DFT results

hexagonal MoRu3 intermetallic (space group P63/mmc) / HISS / volume 13.5 Å³/atom
half-Heusler ZnLiP, P = 12 GPa / PBEsol on HSE06 bands + SOC / mean mobility of electrons over crystal directions at 300 K 433.2 cm²/Vs / orientation-averaged mobility of holes at 300 K 304.8 cm²/Vs; vs measured: ZnLiP (F-43m) at ambient pressure: electron mobility 5.7 cm²/(V s), hole mobility 25 cm²/(V s) (295 K, Hall mobility, van der Pauw Hall effect)
L12 Pt3Ti (space group Pm-3m), ε_[111] = -1%, uniaxial / PBEsol / DOS near E_F (about ±0.2 eV) 0.423 states/eV per atom / mean Fermi velocity ⟨v_F⟩ 2.576 10⁵ m/s / E_strain 1.845 meV atom⁻¹ / uniaxial stress (tension positive) -4.008 GPa
CV2 (space group P-3m1) / PBEsol / DOS near E_F (about ±0.2 eV) 0.529 states/eV per atom
antiperovskite SnSr3O (space group Pm-3m) / N12 / lowest zone-center optical phonon frequency (negative if imaginary) 89.13 cm⁻¹
cubic Ba3RaF8 (barium radium fluoride) (space group Pm-3m) / PET-MAD-S 1.6+D3(BJ) (machine-learned potential) / bulk modulus 61 GPa
rhombohedral ordered Sn0.25Ge0.75S0.5Se0.5 (space group R3m), -1% equibiaxial strain in (0001) / SG4 / volume 21.0 Å³/atom
orthorhombic Y2Ir2Cu intermetallic (space group Immm), ε_[010] = -1.5%, uniaxial / r2SCAN (remark: without LO-TO splitting) / highest phonon wavenumber at q = 0 (without LO–TO splitting) 209 cm⁻¹
PdSb2 (space group Pnnm), -1.2% uniaxial strain along [010] / r2SCAN / DOS near E_F (about ±0.2 eV) 0.352 states/eV per atom / E_strain 1.419 meV atom⁻¹ / uniaxial stress (tension positive) -1.753 GPa
tetragonal Hf3Nb5Ru4 intermetallic (space group I4/mmm), ε_[001] = +2%, uniaxial / PBEsol (remark: without LO-TO splitting) / highest phonon wavenumber at q = 0 (without LO–TO splitting) 228 cm⁻¹
trigonal ordered Ga0.25Al0.75P0.75Sb0.25 (space group P3m1) / PBEsol / lowest zone-center optical phonon frequency (negative if imaginary) 48.71 cm⁻¹
SrNiPtZn2 (space group Cmcm) / HSE06 / lowest zone-center optical phonon frequency (negative if imaginary) 50.39 cm⁻¹